Simulation summary

With DFT-PBEsol, we obtain for Ca₂YCu₃ in P4/mmm a computed band gap E_g of 0.0 eV.
With DFT-r2SCAN, we obtain for ordered In₀.₅Al₀.₅Ag₃ in P-6m2 a density of 9.350 g/cm3, a ⟨d_NN⟩ of 2.888 Å, an a of 5.850 Å, a cell parameter along the c axis of 4.728 Å and an average of the 12 shortest interatomic distances from the In site of 2.921 Å.
With DFT-PBEsol, we obtain for In₃AlP₂As₂ in Amm2 (+0.5% strain applied along the [001] axis) (remark: without LO-TO splitting) a highest-frequency Γ mode without LO–TO splitting of 364 cm^-1.
With SCAN, we obtain for Rb₂Li₂SnO₄ in C2/m (remark: doubtful: it includes the strain energy of another functional's geometry) a formation energy per atom of -1.9 eV/atom.
Calculations on Cs₂LiOCl in P4/mmm with rSCAN yield a computed direct gap E_g,dir of 2.583 eV.
With DFT-HSE06, we obtain for Zr6Al3CN2 in C2/m a computed band gap E_g of 0.0 eV.
Calculations on CaMg₂P₂O₈ in R-3 with r2SCAN+D4 yield a V/N of 10 Å³/atom.
With DFT-r2SCAN, we obtain for Nb₂AuC in R-3m (remark: without LO-TO splitting) a highest-frequency Γ mode without LO–TO splitting of 637 cm^-1.
With HISS+SOC, we obtain for InBSb₂ in P-4m2 (+1.6% strain applied along the [001] axis) a computed band gap E_g of 0.0 eV.
Experiment gives ZnSe (F-43m) a volume of 22.55 Å³/atom (diffraction). Calculations on zinc selenide (ZnSe) in P3m1 with DFT-r2SCAN yield a V/N of 23 Å³/atom.
With r2SCAN+rVV10, we obtain for TiNbCo₆ in P4/mmm (remark: doubtful) a V/N of 12 Å³/atom.
With DFT-PBEsol, we obtain for TiNi₂Al in P6₃/mmc a lowest optical-branch frequency at the BZ center (negative for an imaginary mode) of 107.9 cm^-1, a phonon-limited basal-plane resistivity at 300 K of 22.82 micro-ohm cm, a phonon-limited resistivity along the c axis at 300 K of 26.98 micro-ohm cm, an EPC constant λ of 0.365 and an electron mean free path at 300 K of 4.683 nm.